Simulation summary

indium gallium oxide (InGaO₃) [R-3, no. 148]
functional: PBE
computed minimum vertical band gap: 1.882 eV
experiment: InGaO3 (β-Ga2O3 type, C2/m): band gap 3.3 eV (approximate)

ordered W₀.₇₅Mo₀.₂₅S₂ [P-6m2, no. 187], -2.25% biaxial strain in the (0001) plane, other dimensions held
functional: HSE06@PBE
computed minimum vertical band gap: 2.397 eV
experiment: W0.75Mo0.25S2 (alloy, P63/mmc): band gap 2.27 eV (1 layer, 300 K, scanning tunnelling spectroscopy)

AlBNP [P-6m2, no. 187]
functional: HSE06
computed minimum vertical band gap: 1.588 eV

HfSnGe2O8 [I-4], -0.8% uniaxial strain along [001]
functional: HSE06@PBE
computed minimum vertical band gap: 4.251 eV

CaHfO₂F₂ [R3m, no. 160], -2.4% uniaxial strain along [11-20]
functional: HSE06@PBE
computed minimum vertical band gap: 7.665 eV

potassium hexabromoselenate [Fm-3m, no. 225]
functional: HSE06@PBE
computed minimum vertical band gap: 2.753 eV

HfTiO4 [I-4m2], at 10 GPa
functional: MS2
computed minimum vertical band gap: 3.114 eV

lead zirconium hafnium oxide (Pb₂ZrHfO₆) [P4mm, no. 99], on the lattice of Pb2ZrTiO6
functional: PBE
computed minimum vertical band gap: 2.787 eV

O3-NaCoO2 [R-3m]
functional: GLLB-SC
computed minimum vertical band gap: 2.557 eV

copper scandium fluoride (CuScF₄) [R-3m, no. 166]
functional: rSCAN
computed minimum vertical band gap: 1.031 eV

magnesium tin oxide (MgSnO₂) [P4mm, no. 99]
functional: HSE06@PBE
computed minimum vertical band gap: 2.274 eV

MgZn2O3 [C2/m]
functional: PBEsol
computed minimum vertical band gap: 1.703 eV
experiment: MgZn2O3 (alloy, P63mc): band gap 3.99 eV (film, optical transmission)

M'-yttrium tantalate [P2/c, no. 13], +2.4% biaxial strain in the (010) plane
functional: PBEsol
computed minimum vertical band gap: 4.315 eV
experiment: unstrained YTaO4 (C2/c): optical gap 5.0 eV (single crystal, absorption edge from Tauc plots of polarized transmittance)

MgGeO₂ [P4/nmm, no. 129]
functional: HSE06@PBE
computed minimum vertical band gap: 3.162 eV

ordered Na₀.₆Li₀.₄Cl [C2/m, no. 12]
functional: PBEsol
computed minimum vertical band gap: 5.125 eV

HfGeZr2O8 [P-42m]
functional: PBE
computed minimum vertical band gap: 3.840 eV

ferruccite (NaBF4) [Cmcm]
functional: RPBE
computed minimum vertical band gap: 8.269 eV

2H-tungsten disulfide
functional: LDA
computed minimum vertical band gap: 1.877 eV
experiment: smallest direct gap 1.97 eV (roughly, as the A exciton's energy, at an unstated temperature, by spectroscopic ellipsometry, on exfoliated multilayer flakes)

KTaO3 [Pm-3m], -4.5% uniaxial strain along [111], other dimensions held
functional: HSE06@PBE
computed minimum vertical band gap: 4.326 eV
experiment: unstrained KTaO3 (Pm-3m): smallest direct gap 4.35 eV (single crystal, spectroscopic ellipsometry)

AgO4I [I-42m]
functional: HSE06+D3(BJ)
computed minimum vertical band gap: 2.333 eV

zirconium tungsten oxide (ZrWO₅) [Pm, no. 6]
functional: HSE06@PBE
computed minimum vertical band gap: 2.527 eV

ordered GaTe₀.₅Se₀.₅ [P-3m1, no. 164], -2.4% uniaxial strain along [0001]
functional: HSE06
computed minimum vertical band gap: 0.943 eV
experiment: GaTe0.5Se0.5 (alloy, monoclinic, C2/m): band gap 1.8 eV (nanostructure, photoluminescence)

In3AlO6 [R3], +1.6% biaxial strain in the (0001) plane
functional: GLLB-SC
computed minimum vertical band gap: 3.718 eV

LaAgOS [P4/nmm]
functional: HSE06
computed minimum vertical band gap: 2.173 eV